First-principles data

At the PET-OMat-S (machine-learned potential) level, ordered In0.4Ga0.2Al0.4Sb in R3m, rhombohedral shows a B_0 of 42 GPa. At the PET-MAD-S 1.6 (machine-learned potential) level, InN6Sc5 in C2/m, monoclinic shows a B_0 of 192 GPa. According to BLYP, ordered Sr0.5Ca1.5HgSn in P-4m2, tetragonal has a B_0 of 33 GPa. When Ba (Im-3m) is measured, the bulk modulus is 9.3 GPa (quoted experiment). At the revPBE level, body-centered cubic barium shows a B_0 of 20 GPa. At the MACE-MPA-0 (machine-learned potential) level, FeNi2Pt in Imma, orthorhombic shows a B_0 of 217 GPa. At the PET-OMat-S (machine-learned potential) level, ordered Mg0.2Zn0.8S0.2Se0.8 in R3m, rhombohedral shows a B_0 of 55 GPa. According to r2SCAN, ordered Cd0.5Hg0.5S0.75Se0.25 in Pmm2, orthorhombic has a B_0 of 57 GPa. According to PBE+D3(BJ), SnSe2 in Fd-3m has a B_0 of 36 GPa. At the PET-OMAD-S (machine-learned potential) level, ordered Sn0.125Si0.375Ge0.5 in P-43m, cubic shows a B_0 of 67 GPa. At the MACE-MPA-0 (machine-learned potential) level, AlGaInO6Sc in R3, rhombohedral shows a B_0 of 183 GPa. According to PBEsol, ordered In0.8Ga0.2As in R3m, rhombohedral has a B_0 of 57 GPa. At the PET-OMAD-S (machine-learned potential) level, Al2BIn3N6 in P31m, trigonal shows a B_0 of 169 GPa. At the MACE-MPA-0 (machine-learned potential) level, GeLuO6ScTi in R3, rhombohedral shows a B_0 of 143 GPa. At the Stillinger-Weber (force field) level, Cd4Hg4SSeTe6 in Pmm2 shows a B_0 of 45 GPa. According to PET-MAD-S 1.6 (machine-learned potential), CdF4Sr in R-3m, rhombohedral has a B_0 of 91 GPa. At the PBE level, ordered In0.25Ga0.25Al0.5Sb in I-42m, tetragonal shows a B_0 of 45 GPa. At the PBE level, ordered PbMo0.5W0.5O4 in I-4, tetragonal shows a B_0 of 67 GPa. According to MACE-MPA-0 (machine-learned potential), Li2SnGeN2O2 in Pc has a B_0 of 72 GPa. At the PBE level, In2GaAlP4 in Pmm2 shows a B_0 of 69 GPa. At the PET-MAD-S 1.6 (machine-learned potential) level, ordered Al0.25In0.25Ga0.5Sb0.75As0.25 in Pm, monoclinic shows a B_0 of 49 GPa. At the LDA level, InO7ScSi2 in C2, monoclinic shows a B_0 of 174 GPa. At the PET-MAD-S 1.6 (machine-learned potential) level, Ag3Zn in Imm2, orthorhombic shows a B_0 of 87 GPa. At the PBE level, TiMoN2 in P-6m2 shows a B_0 of 308 GPa. At the PBE level, ordered InAs0.4Sb0.6 in I-4m2, tetragonal shows a B_0 of 41 GPa. At the SevenNet-l3i5 (machine-learned potential) level, CoFeTi2 in P4/mmm, tetragonal shows a B_0 of 178 GPa. According to SevenNet-0 (machine-learned potential), CoNi2PdSi8 in Pmm2, orthorhombic has a B_0 of 148 GPa. According to MACE-MPA-0 (machine-learned potential), Ga3P2N in Cmc21 has a B_0 of 67 GPa. At the PET-OMat-S (machine-learned potential) level, CoGeIrSi in P2_1, monoclinic shows a B_0 of 137 GPa. According to PBE, IrNi3 in Pm-3m, cubic has a B_0 of 238 GPa. At the PET-OMat-S (machine-learned potential) level, Pt9Ga2Sn in P-3m1 shows a B_0 of 200 GPa. At the PBE level, Sc7InN8 in C2/m shows a B_0 of 193 GPa. At the PET-OMat-S (machine-learned potential) level, Mn2ZnAl in P4/mmm shows a B_0 of 103 GPa.